First-principles data

When a Bi-for-Ru substitution (Bi_Ru) in tetragonal IrRuO4 [P-42_1m, No. 113] (1/4 substitution) is calculated with r²SCAN, the substitution energy E_sub is 1.74 eV. When hexagonal SnCdLi [P6_3/mmc, No. 194] is calculated with PBEsol, the density of states within about 0.2 eV of the Fermi energy is 0.380 states/eV per atom. We ran PBE on tetragonal AgLaOS (100) [P4/nmm, No. 129] (8.1 Å thick) (remark: doubtful: it includes the strain energy of another functional's geometry) and found that its specific surface energy is 0.84 J/m². We ran PBEsol on SnGe [F-43m] and found that its atomic volume is 28.6 Å³ per atom. We ran PBEsol on O3-CrKS2 and found that its heat of formation is -0.97 eV per atom. We ran rigid-ion Morse (force field) on cubic SnZrSrBaO6 [F-43m, No. 216] (remark: doubtful: the cell and its end members may not have kept one structure) and found that its formation energy referenced to the Fm-3m phases of Ba2ZrSnO6 and Sr2ZrSnO6 is 2.125 meV atom⁻¹. When the (100) surface of α-cristobalite SiO2 [P43212] (7.6 Å film) is calculated with r2SCAN+D3(BJ), the theoretical direct band gap is 6.521 eV. Measurements on bulk SiO2 (P42/mnm) find an optical gap of 8.75 eV (single crystal, 290 K, optical absorption threshold). We ran PBEsol on Sb substituting for Ge (site 2 of 2) in GeSi2N4 [Pm] (1 in 4) (remark: doubtful) and found that its lattice parameter along the a axis is 7.748 Å and its relative change in mean atomic volume is 3.230 %. When a film, in (0001) orientation, of Mo4Ta (approx. thickness: 14 Å, orientation: {111} (parent cubic basis), substitution: Re for outermost Mo) is calculated with PBE (remark: doubtful), the density of states within about 0.2 eV of the Fermi energy is 0.702 states/eV per atom. When LaTe3 [Cmcm] is calculated with PBE+D3, the theoretical bandgap energy is 0.00 eV. As measured, it has a band gap of 0 eV (a metal, no gap). We ran optB86b-vdW on a freestanding sheet of α-TiCl3 [R-3, No. 148] (N = 2 layers) and found that its work function φ is 5.36 eV. We ran PBE0@PBE on the (110) surface of MgO [Fm-3m] (10.5 Å film) and found that its valence band maximum below the vacuum level is 6.39 eV. Experimentally, MgO (Fm-3m) has an ionisation energy of 9.1 eV (UPS). When tetragonal ZnLiPTe4 [I-4, No. 82] is calculated with PBEsol, the lattice parameter along the a axis is 6.507 Å, the unit-cell edge length c is 9.958 Å, the density is 4.834 g/cm³, the mean nearest-neighbor separation is 2.527 Å and the average bond length from Te to its 3 closest atoms is 2.606 Å. We ran rev-vdW-DF2 on a neutral Sb-on-Ge antisite defect (Sb_Ge) in rhombohedral GeBiSbS4 [R3m, No. 160] (relative to the pure elements, supercell of 28 atoms) and found that its ΔEf is 0.23 eV. We ran PBE on GaAs (110) (4.1 Å thick) and found that its valence band maximum below the vacuum level is 5.22 eV. When it is measured, the ionisation energy is 5.49 eV ((110) face, photothreshold). When trigonal Al6Cu2Ru [P-3m1, No. 164] is calculated with PBE, the density of states within about 0.4 eV of the Fermi energy is 0.378 states/eV per atom.